Simulation summary

| Compound | Space group | System | Functional | Result | measured |
|---|---|---|---|---|---|
| AgAuNi<sub>4</sub>Sn<sub>4</sub> | Pm, #6 | [010] axis strained uniaxially by +1.2% | LDA | average volume per atom 16.2 A^3/atom | - |
| NaKGeF<sub>6</sub> | F-43m, #216 | - | PBEsol | lowest optical phonon frequency at Γ (imaginary shown as negative) 31.38 1/cm | - |
| Zn3S2Te | P3m1 | - | PET-OMAD-S (machine-learned potential) | average volume per atom 22.0 A^3/atom | - |
| MgZn3O4 | Amm2 | -3.6% biaxial strain in the (010) plane | PET-MAD-S 1.6 (machine-learned potential) | average volume per atom 11.9 A^3/atom | - |
| LaSi<sub>2</sub>TaO<sub>8</sub> | I-4m2, #119 | external pressure of 2.5 GPa | r²SCAN | theoretical minimum direct band gap 3.590 eV | - |
| cubic lanthanum titanium trioxide | - | -2.4% biaxial strain parallel to (001) | r²SCAN | density of electronic states g(E) within roughly 0.2 eV on either side of the Fermi level 0.383 states/eV per atom; average in-plane stress (tensile positive) -9.800 GPa | - |
| K<sub>2</sub>CaZnF<sub>6</sub> | P4/mmm, #123 | - | PBEsol | average volume per atom 15.3 A^3/atom | - |
| In<sub>3</sub>Al<sub>2</sub>P<sub>5</sub> | R3m, #160 | -1.2% biaxial strain parallel to (0001) | PBE | CBM effective mass 0.11 m_0 | - |
| 3R beta-CuCNS | R3m, #160 | - | GW (G₀W₀@PBE) | theoretical minimum direct band gap 3.343 eV | CuCNS (rhombohedral beta-CuCNS, R3m): smallest direct gap = 3.84 eV (film, UV-vis absorption) |
| RuTaO4 | Cmmm | - | PBE | average volume per atom 11.4 A^3/atom | - |
| Mg<sub>3</sub>ZnO<sub>4</sub> | Imm2, #44 | [100] axis strained uniaxially by -2% | PBEsol | hole conductivity effective mass (directional harmonic mean) 1.911 m_0; strain energy E<sub>s</sub> 1.029 meV/atom; uniaxial stress (+ tensile, − compressive) -1.746 GPa | - |
| ScAlN<sub>2</sub> | P4/mmm, #123 | -1.5% biaxial strain parallel to (100) | PBE | hole conductivity effective mass (directional harmonic mean) 0.281 m_0; strain energy E<sub>s</sub> 7.726 meV/atom; average in-plane stress (tensile positive) -8.069 GPa | - |
| TaP (tantalum phosphide) | P-6m2, #187 | - | PW91 | average volume per atom 15.9 A^3/atom | - |
| CuRh2Se4 | Fd-3m | -1.6% biaxial strain in the (001) plane | r²SCAN | density of electronic states g(E) within roughly 0.4 eV on either side of the Fermi level 0.441 states/eV per atom; strain energy E<sub>s</sub> 4.641 meV/atom; average in-plane stress (tensile positive) -2.339 GPa | - |
| CaGe6N8 | Imm2 | - | PET-MAD-S 1.6 (machine-learned potential) | G<sub>Hill</sub> 59.67 GPa; Hill-averaged Young's modulus 146.3 GPa; Poisson's ratio ν<sub>H</sub> in the Hill approximation 0.226; longitudinal sound velocity v<sub>l</sub> (polycrystalline) 5.958 km/s; speed of sound (shear waves, polycrystal) 3.544 km/s; Debye temperature Θ<sub>D</sub> from the average sound velocity 488.2 K | - |
| IrTe2 | P-3m1 | - | optB88-vdW | lowest optical phonon frequency at Γ (imaginary shown as negative) 111.2 1/cm | - |
| WMoSi<sub>4</sub> | P2, #3 | - | PBEsol | ΔH<sub>f</sub> -0.48 eV/atom | - |
| MgCd<sub>2</sub>ZnS<sub>4</sub> | P3m1, #156 | - | PET-MAD-S 1.6 (machine-learned potential) | bulk modulus K 62 GPa | - |
| TaMoS<sub>2</sub>Se<sub>2</sub> | P3m1, #156 | - | r2SCAN+D3(BJ) | density of electronic states g(E) within roughly 0.4 eV on either side of the Fermi level 0.321 states/eV per atom | - |
| GeSb<sub>2</sub>S<sub>4</sub> | R3m, #160 | - | LAK | theoretical minimum direct band gap 0.420 eV | - |
| TiW<sub>2</sub>MoS<sub>8</sub> | P3m1, #156 | - | PBE+D3(BJ) | average volume per atom 17.5 A^3/atom | - |
| HgIn2Se4 | Aem2 | - | HSE06@PBE | theoretical minimum direct band gap 1.075 eV | HgIn2Se4 (I-4): band gap = 1.58 eV (experimental column of Table 2) |
| SnSi<sub>5</sub>Ge<sub>6</sub> | Cm, #8 | - | PBEsol | average volume per atom 22.5 A^3/atom | - |
| TaVC<sub>2</sub> | P4/mmm, #123 | - | PBE | density of electronic states g(E) within roughly 0.2 eV on either side of the Fermi level 0.511 states/eV per atom; ⟨v<sub>F</sub>⟩ 5.123 10⁵ m/s; G<sub>Hill</sub> 214.1 GPa; Hill-averaged Young's modulus 521.5 GPa; elastic modulus C<sub>11</sub> 587.8 GPa; elastic modulus C<sub>12</sub> 220.3 GPa | - |